We ran r2SCAN on NaLiMgSe2 (I-4m2) and found that its ΔE_f is -1.34 eV atom⁻¹.
When tetragonal InRbS2 (#119) (keeping the KInS2 lattice) is calculated with r2SCAN, the average nearest-neighbour interatomic distance is 2.692 Å and the average distance from the Rb site to its 8 nearest neighbors is 3.365 Å.
We ran HSEsol on Ca2CuIn (P4/mmm) (on the lattice of Ca2AgIn) (remark: doubtful) and found that its ⟨v_F⟩ is 4.825 10⁵ m/s.
When Cs2RbCl3 (P-3m1) is calculated with HSE06, the ΔE_f is -2.07 eV atom⁻¹.
When 2H-tungsten diselenide is calculated with PET-OMAD-S+D3(BJ) (machine-learned potential), the orientation-averaged phonon thermal conductivity at room temperature is 41.79 W/(m·K), the κ_ph(300 K) perpendicular to the c axis is 60.19 W/(m·K), the c-axis lattice thermal conductivity at room temperature is 4.994 W/(m·K) and the orientation-averaged phonon thermal conductivity at room temperature for isotopically pure material is 45.97 W/(m·K). Measurements on it find a thermal conductivity of 40 W/(m K) (in the basal plane, 295 K, time-domain thermoreflectance) and a thermal conductivity of 2.45 W/(m K) (along c, 295 K, time-domain thermoreflectance).
When tetragonal AgMgSr4 (#123) is calculated with r2SCAN-L (remark: doubtful: it includes the strain energy of another functional's geometry), the ΔE_f is -0.09 eV atom⁻¹.
We ran r2SCAN+SOC on monoclinic La6P4SeTe (#12) and found that its N(E) within ~0.4 eV of E_F is 0.336 states/eV per atom and its mixing energy relative to La3P2Te and La3P2Se in the Immm structure is 2.240 meV/atom.
We ran r2SCAN on orthorhombic NOP (#24) (under biaxial strain of -2% in the (010) plane) and found that its V/N is 11.9 Å³ per atom.
We ran r2SCAN+D3(BJ) on monoclinic Al2KRbTe4 (#10) (remark: without LO-TO splitting) and found that its top zone-centre optical mode is 370 cm^-1.
We ran HSE06 on monoclinic Al3GaSb2SnTe (#8) and found that its calculated band gap is 1.31 eV.
When KNaTiF6 (P312) is calculated with DD-PBE0, the calculated band gap is 11.37 eV.
We ran PBEsol on tetragonal BiCaLi (#139) (keeping the CaMgBi lattice) and found that its N(E) within ~0.2 eV of E_F is 0.319 states/eV per atom.
When trigonal S2Se4Sn2Ti (#164) ((0001)-plane biaxial strain: +3%, cell clamped out of plane) is calculated with r2SCAN+D3(BJ), the wavenumber of the lowest-lying optical phonon at the Brillouin zone centre (negative if imaginary) is -119.9 cm^-1.
We ran r2SCAN on Mg2Si2As3P (C2) and found that its hole conductivity effective mass (directional harmonic mean) is 0.292 m_e, its VRH shear modulus G is 33.93 GPa, its Hill-averaged Young's modulus is 87.55 GPa, its largest normal-mode wavenumber at the simulation cell's Brillouin-zone center is 452.7 cm^-1, its mixing energy relative to MgSiP2 and MgSiAs2 in the I-42d structure is 2.508 meV/atom and its isotropic Poisson ratio (VRH) is 0.290.
When orthorhombic AgLaO3 (#40) is calculated with HLE16, the calculated direct band gap is 1.286 eV.
We ran r2SCAN on ZnPbTe2 (P-4m2) (remark: doubtful: the cell and its end members may not have kept one structure) and found that its mixing energy relative to ZnTe and PbTe in the F-43m structure is 71.49 meV/atom.
We ran MACE-MPA-0 (machine-learned potential) on tetragonal AgCuMgSnTe4 (#82) (under uniaxial strain of -1% in the [001] direction) and found that its V/N is 32.6 Å³ per atom.
We ran LDA on orthorhombic As4Co2LaMn2Y (#21) (keeping the LaYMn2Co2P4 lattice) and found that its N(E) within ~0.2 eV of E_F is 0.529 states/eV per atom.
When wurtzite cadmium sulfide (#186) (under uniaxial strain of +3% in the [0001] direction) is calculated with r2SCAN, the calculated band gap is 1.50 eV. In experiments on unstrained CdS (P63mc), the band gap is 2.4 eV (bulk).
When zinc-blende GeSn (under biaxial strain of -0.75% in the (110) plane) is calculated with r2SCAN, the V/N is 28.4 Å³ per atom.
When Na2Li2SnO4 (C2/m) is calculated with PBEsol, the calculated band gap is 2.20 eV.
We ran SevenNet-0 (machine-learned potential) on NbNi2 (Cmcm) (+1.6% biaxial strain in the (001) plane) and found that its strain energy E_s is 6.095 meV/atom and its average in-plane stress (tensile positive) is 4.508 GPa.
We ran PBEsol on CsRbS2 (Imm2) and found that its wavenumber of the lowest-lying optical phonon at the Brillouin zone centre (negative if imaginary) is 58.10 cm^-1, its mean electronic dielectric constant ε_∞ is 3.095, its orientation-averaged phonon thermal conductivity at room temperature is 1.012 W/(m·K), its orientation-averaged phonon thermal conductivity at room temperature for isotopically pure material is 1.010 W/(m·K) and its directionally averaged long-wavelength refractive index is 1.759.
We ran HSE06 on orthorhombic Mg3Se4Zn (#38) and found that its calculated band gap is 3.05 eV.